r²SCAN run on iridium nickel germanide Ir2NiGe4, (001) thin film, about 11 Å thick (on the ordered crystal's own axes), with Pt for the outermost Ir finished: work function = 4.84 eV
HSE06 run on strontium aluminum silicide Sr3Al2Si2 (space group Immm, orthorhombic), (010) facet, 4.8 Å film finished: work function = 2.41 eV
HSE06 run on Bi2SiO5 (space group Cmc21) finished: formation energy = -1.88 eV per atom
PBEsol run on cesium uranium zirconium telluride CsUZrTe5 (space group Pmma, orthorhombic), neutral V(Cs) center, 32-atom cell finished: density of states within about 0.4 eV of the Fermi level = 0.943 states/eV per atom, spin polarisation near the Fermi level = 65.13 %, net spin moment of the cell = 6.393 μB, largest spin moment on one atom = 1.726 μB
optPBE-vdW run on ordered Hg0.5Zn0.5Se0.5Te0.5 (space group Pmn2_1, orthorhombic), (010) facet, 8.7 Å film finished: calculated band gap = 0.91 eV
MACE-MPA-0 (machine-learned potential) run on ordered InP0.25As0.25Sb0.5 (space group P3m1, trigonal) finished: shear modulus (Hill average) = 19.46 GPa, Young's modulus (Hill average) = 51.29 GPa, elastic constant C11 = 72.40 GPa, elastic constant C12 = 37.78 GPa, elastic constant C13 = 28.23 GPa, elastic constant C33 = 89.63 GPa
PBEsol+DMFT run on Ga7Te10 (space group R32), Cr substituting for Te (site 5 of 5), 1 in 20 finished: largest lasting moment of a d shell in the paramagnet = 4.637 μB, largest instantaneous moment of a d shell = 4.681 μB
HSE12s run on SrHSBr (space group P6_3mc, hexagonal), (11-20) facet, 4.7 Å film finished: ionization potential = 7.18 eV
optB88-vdW run on Sc-Ir-Sn compound Sc5Ir6Sn (space group C2/m, monoclinic), neutral Ir(Sc) center (site 2 of 3), 24-atom cell finished: density of states within about 0.4 eV of the Fermi level = 0.473 states/eV per atom
PBEsol run on chalcopyrite silver aluminum telluride finished: volume = 29.9 Å³ per atom [expt.: volume = 29.31 Å³/atom (diffraction)]
HSE06 run on Ir-Pt compound IrPt (space group P4/nmm, tetragonal), neutral V(Ir) center, 32-atom cell, Pt-rich (remark: doubtful: it includes the strain energy of another functional's geometry) finished: formation energy = 1.20 eV
r²SCAN run on lanthanum cobalt carbide LaCoC (space group P2_1/c, monoclinic), (010) facet, 6.2 Å film finished: surface energy = 1.34 J/m²
PBEsol run on HfCuAl5 (space group P4/mmm), Mn substituting for Cu, 1 in 4 finished: substitution energy = -1.09 eV
PBEsol run on Y4CNSe2 (space group P2/m, monoclinic), S(N) center, 1 in 4 finished: substitution energy = -0.76 eV
HSE06 run on silver mercury gallium telluride AgHg2GaTe4 (space group I-42m, tetragonal), Sb(Te) center, 1 in 16 finished: calculated widest gap near the Fermi level = 0.456 eV, calculated gap between filled and empty levels = 0.000 eV
PBEsol run on barium gallate (BaGa2O4) (space group Fd-3m, cubic) finished: formation energy = -2.01 eV per atom